Calculated properties

Al3MoTi4 (P4/mmm, no. 123), substitutional lead on the aluminum site (Pb_Al) (site 2 of 3), 1 in every 12 substituted by DFT-LDA -> mean density of states in a window of roughly ±0.4 eV centred on E_F 0.831 states/eV per atom
BaIrO6Sb (P312, no. 149) by DFT (PBEsol) -> C44 33.31 GPa, largest single-site spin moment (m_max) 0.912 μB, ν_VRH 0.328, polycrystalline longitudinal sound velocity 4.681 km/s, isotropic aggregate V_S 2.370 km/s, Debye characteristic temperature from elastic data 317.6 K
Al2Te5 (C2/m, no. 12), 2D slab, layer count 1 by DFT-LDA -> computed direct band gap 1.341 eV
Ca3MgO4 (Cmmm, no. 65), substitutional indium on the magnesium site (In_Mg), 1 in every 4 substituted by DFT (r2SCAN) -> computed widest gap in the density of states around E_F 2.718 eV, computed electronic gap between occupied and empty levels 0.075 eV
BaAl2Sn2 (I4/mmm), (100) surface, 7.0 Å film by TASK (remark: doubtful) -> mean density of states in a window of roughly ±0.2 eV centred on E_F 0.405 states/eV per atom
Ir5PtW2 (Amm2, no. 38), neutral tungsten-site vacancy (V_W) (site 1 of 2), 32-atom host supercell, chemical potentials taken from the elemental phases by r²SCAN-L (remark: doubtful: it includes the strain energy of another functional's geometry) -> formation energy 1.26 eV
S4Se2Sn3, neutral sulfur-on-selenium antisite (S_Se) in a sheet, 36 atoms per supercell by DFT-LDA (remark: doubtful) -> electron affinity 5.41 eV
LaPdGa (P-6m2), Hg substituting for Ga, 1 in 12 by TM (remark: doubtful: it includes the strain energy of another functional's geometry) -> substitution energy 0.47 eV
stannite Cu2GeHgS4, substitutional phosphorus on the mercury site (P_Hg), 1 in every 4 substituted by hybrid DFT (HSE06) (remark: doubtful: the run may have ended in a false, metastable or unconverged electronic or spin state) -> computed electronic gap between occupied and empty levels 0.000 eV, net spin magnetic moment per cell 0.500 μB, largest single-site spin moment (m_max) 0.179 μB
IrSn4 (Ccce, no. 68), (010) surface plane, t_film = 11.5 Å by r²SCAN+SOC -> electron work function 4.46 eV
CuNi6Pt (P4/mmm, no. 123) by DFT (PBEsol) -> V/N 11.1 Å³/atom
AlBaGaO4 (P63, no. 173) by SevenNet-0+D3(BJ) (machine-learned potential) -> formation energy per atom -2.72 eV/atom
indium(III) nitride, (10-10) surface plane, t_film = 6.1 Å by hybrid DFT (HSE06) -> electron affinity 4.39 eV; vs measured: InN (P63mc): electron affinity 5.8 eV
InIrRhZr (I-4m2, no. 119), substitutional copper on the iridium site (Cu_Ir), 1 in every 8 substituted by PET-OMat-S (machine-learned potential) -> substitution energy 1.17 eV
AsCa2K2P (P4mm, no. 99), substitutional germanium on the arsenic site (Ge_As), 1 in every 4 substituted by DFT (r2SCAN) -> computed widest gap in the density of states around E_F 1.239 eV, computed electronic gap between occupied and empty levels 0.000 eV
ZrTi2Nb6 (C2/m), (100) surface, 9.6 Å film by DFT (r2SCAN) -> computed band gap E_g 0.00 eV
Ge2Si5Sn7 (Imm2, no. 44), substitutional aluminum on the tin site (Al_Sn) (site 6 of 7), 1 in every 14 substituted by WC -> mean density of states in a window of roughly ±0.4 eV centred on E_F 0.145 states/eV per atom
Ca2CdBi2 (Cmc21), (010) surface, 17.5 Å film by DFT (PBEsol) -> ionization potential 3.07 eV
Co2Cs4F2SSe3 (Cm, no. 8) by PET-OMat-S (machine-learned potential) -> modulus of rigidity (Hill average) 21.01 GPa, VRH Young's modulus 53.83 GPa, max. Γ phonon freq. (computed cell) 279.7 1/cm, mixing energy relative to Cs2CoS2F and Cs2CoSe2F in the P-3m1 structure 2.807 meV atom⁻¹, ν_VRH 0.281, polycrystalline longitudinal sound velocity 3.578 km/s
titanium trisulfide (P21/m, no. 11) by rSCAN -> computed widest gap in the density of states around E_F 0.478 eV, computed electronic gap between occupied and empty levels 0.478 eV; vs measured: band gap 0.9 eV (77 K, photocurrent spectroscopy)
Br4NaTl3 (Cmmm, no. 65), neutral thallium-site vacancy (V_Tl) (site 1 of 2), 32 atoms per supercell by hybrid DFT (HSE06) (remark: doubtful: the k-mesh, or the interpolation on it, may be too coarse) -> computed widest gap in the density of states around E_F 2.788 eV
Ni8N (Fm-3m), Co substituting for Ni (13-fold site), 1 in 32 by DFT (r2SCAN) -> substitution energy 0.01 eV
Ba4Ca3Mg (P4/mmm, no. 123), neutral hydrogen interstitial (H_i), 32 atoms per supercell by DFT (r2SCAN) (remark: doubtful: it relaxed to a cell whose proportions differ from the given one's by over 8%) -> mean density of states in a window of roughly ±0.4 eV centred on E_F 1.297 states/eV per atom
B2C2La (P4/mbm, no. 127) by DFT (PBEsol) -> V/N 11.3 Å³/atom; vs measured: volume 11.55 Å³/atom (diffraction)